{"formula": "Ti4B2N", "sg": "No. 12", "xc": "r2SCAN", "shear modulus [GPa]": 162, "tensile modulus [GPa]": 383}
{"formula": "(010) Ge2MoO7 surface", "sg": "No. 5", "xc": "r2SCAN", "remark": "may be polar", "specific surface energy [J/m²]": 0.60}
{"formula": "Ti7Tc3O20", "sg": "No. 109", "xc": "r²SCAN+U", "energy of the lowest non-altermagnetic order relative to the lowest altermagnetic order [meV per magnetic atom]": 0.4, "mean altermagnetic spin-splitting energy ⟨ΔE⟩ [eV]": 0.112, "maximum altermagnetic spin splitting [eV]": 0.47}
{"formula": "ZrP2O5F4", "sg": "No. 11", "xc": "r²SCAN+rVV10", "density ρ [g/cc]": 3.21, "energy above the lowest-energy combination of other phases [meV/atom]": 12, "cohesive energy (E_coh) [eV atom⁻¹]": 5.59}
{"formula": "(112) Si5C2O14 surface", "sg": "No. 118", "xc": "r2SCAN", "specific surface energy [J/m²]": 1.00}
{"formula": "Li2NiFe2O5", "sg": "No. 15", "xc": "r²SCAN+U", "average volume per atom [A^3/atom]": 8.9}
{"formula": "BaCuO2", "sg": "No. 191", "xc": "r²SCAN+U, by a search for non-collinear orders", "net magnetic moment (non-collinear calculation) [μB per formula unit]": 0.00}
{"formula": "(001) LaFe2Ge2 surface", "sg": "No. 139", "xc": "r2SCAN", "vacuum work function [eV]": 2.06}
{"formula": "BiPt6O8", "sg": "Pm-3", "xc": "r2SCAN", "total magnetic moment per atom [μB per atom]": 0.00}
{"formula": "Y2UFe6Ru3B6", "sg": "No. 166", "xc": "r2SCAN", "total magnetic moment per atom [μB per atom]": 0.50}
{"formula": "Al2ZrS5", "sg": "No. 164", "xc": "r²SCAN+rVV10", "calculated Eg [eV]": 0.00}
{"formula": "Zn2Sb2S5", "sg": "P2", "xc": "r²SCAN+rVV10", "average volume per atom [A^3/atom]": 24.9}
{"formula": "P2SeS4", "sg": "No. 82", "xc": "r2SCAN", "average volume per atom [A^3/atom]": 25.7}
{"formula": "(100) NaSb surface", "sg": "No. 14", "xc": "r²SCAN+rVV10", "specific surface energy [J/m²]": 0.26}
{"formula": "AgCu7Ir8Re8S32", "sg": "I-42m", "xc": "HSE06", "tensile modulus [GPa]": 164, "shear modulus [GPa]": 63, "K [GPa]": 137}
{"formula": "KLiO2", "sg": "No. 12", "xc": "r2SCAN", "average volume per atom [A^3/atom]": 12.8}
{"formula": "Cs2Ag4CdFe6F26", "sg": "No. 8", "xc": "r2SCAN", "magnetization allowing for noncollinear spins [T]": 0.00, "net magnetic moment per magnetic atom with unconstrained spin directions [Bohr magnetons]": 0.00}
{"formula": "KSrSb", "sg": "No. 129", "xc": "r²SCAN+rVV10", "average volume per atom [A^3/atom]": 43.2}
{"formula": "TiMo3B8", "sg": "No. 187", "xc": "r2SCAN", "average volume per atom [A^3/atom]": 9.1}
{"formula": "NiGa", "sg": "P213", "case": "(210) surface, no spin", "xc": "PBEsol", "specific surface energy [J/m²]": 1.89}
{"formula": "HgCd4Te5", "sg": "No. 160", "xc": "HSE06+D3", "calculated minimum vertical gap between the valence and conduction bands [eV]": 1.13, "density ρ [g/cc]": 6.38, "energy above the lowest-energy combination of other phases [meV/atom]": 2, "experiment": "HgCd4Te5 (alloy, F-43m): band gap 1.05 eV (300 K, optical transmission)"}
{"formula": "CsRbKAuPb3Sn", "sg": "Pc", "case": "(100) surface", "xc": "r2SCAN", "specific surface energy [J/m²]": 0.22}
{"formula": "Ba3Ni2O5", "sg": "No. 67", "xc": "r²SCAN+U", "formation enthalpy [eV atom⁻¹]": -2.12}
{"formula": "ScCoB4", "sg": "No. 65", "xc": "r2SCAN", "average volume per atom [A^3/atom]": 8.6}
{"formula": "Al2GeSb2", "sg": "No. 129", "xc": "r²SCAN+rVV10", "formation enthalpy [eV atom⁻¹]": 0.07}
{"formula": "Fe8NiRh7", "sg": "Pm-3m", "case": "(210) surface", "xc": "r2SCAN", "specific surface energy [J/m²]": 2.30}
{"formula": "Cs2TlErBr6", "sg": "No. 14", "xc": "r²SCAN+rVV10", "average volume per atom [A^3/atom]": 38.9}
{"formula": "C15 YFe2", "sg": "No. 227", "xc": "r2SCAN", "density ρ [g/cc]": 6.68, "energy above the lowest-energy combination of other phases [meV/atom]": 56, "cohesive energy (E_coh) [eV atom⁻¹]": 4.44, "DOS at the Fermi level [per eV per atom]": 1.14}
{"formula": "NiAl2Cl8", "sg": "No. 15", "xc": "r²SCAN+U+rVV10", "average volume per atom [A^3/atom]": 24.5}
{"formula": "Co3TiS5", "sg": "No. 164", "xc": "r²SCAN+rVV10", "average volume per atom [A^3/atom]": 14.6}
{"formula": "Sn2O(SeO3)", "sg": "No. 12", "xc": "r²SCAN+rVV10", "average volume per atom [A^3/atom]": 16.8}
{"formula": "Sb2Te3", "sg": "Pnma", "xc": "r²SCAN+rVV10", "total magnetic moment per atom [μB per atom]": 0.00}